Computed values

GaAs (P63/mmc), at 1.5 GPa; LDA; mean density of states in a window of roughly ±0.2 eV centred on EF: 0.254 states/eV per atom; average electron speed at the Fermi level: 6.147 10⁵ m/s
CaZnH4 (Cmmm); SevenNet-l3i5 (machine-learned potential) (remark: doubtful: it relaxed to a cell whose proportions differ from the given one's by over 8%); lowest zone-center optical phonon frequency (negative if imaginary): -419.9 cm⁻¹
ordered Si0.5Ge0.5 (P3m1); HSE06@PBE; calculated minimum vertical band gap: 0.991 eV
Sn2NiCu2Ag3 (Pm), -2.25% biaxial strain parallel to (001); PBE; atomic volume: 16.6 Å³ per atom
vanadium(V) oxide (C2/m); LDA; atomic volume: 11.1 Å³ per atom; vs expt.: volume 12.42 Å³/atom (diffraction)
In3Ru (P4_2/mnm), +2.4% biaxial strain parallel to (001); HSE06@PBE (remark: doubtful: the step to a band edge, which was taken from another method's bands, may not hold here); calculated minimum vertical band gap: 0.889 eV
ReMoSe4, two-dimensional crystal, strained +1% along both in-plane axes; WC; work function: 4.32 eV
AgLiS (P4/nmm); MACE-MPA-0 (machine-learned potential); bulk modulus B: 53 GPa
Zr2PbSrO6 (Pmm2), +0.8% biaxial strain parallel to (010); LDA (remark: doubtful); average electron effective mass: 1.35 m_0
WMoAl10 (P312), at 8 GPa; PBE; mean density of states in a window of roughly ±0.4 eV centred on EF: 0.181 states/eV per atom
cubic hafnia; HSE06@PBE; calculated minimum vertical band gap: 5.577 eV; vs expt.: HfO2 (phase not stated): smallest direct gap 5.9 eV
L12 Fe3Ge; BLYP; mean density of states in a window of roughly ±0.2 eV centred on EF: 0.789 states/eV per atom; average electron speed at the Fermi level: 3.094 10⁵ m/s; spin polarization around the Fermi energy: -7.67 %; largest atomic spin magnetic moment: 2.452 Bohr magnetons; vs expt.: ordered moment 2.2 μB (for Fe, by magnetisation measurements)
HfSrSe6, two-dimensional crystal; r2SCAN (remark: doubtful); work function: 5.77 eV
Fe3Mn2 (Fmmm), -3.6% (001) biaxial strain, out-of-plane dimension fixed; PBEsol; calculated band-gap energy: 0.00 eV
ordered Cd0.6Hg0.4Te (R3m), external pressure of 1.5 GPa; PBE; volume change: -3.839 %
lanthanum yttrium oxide (P3m1); r2SCAN; atomic volume: 15.0 Å³ per atom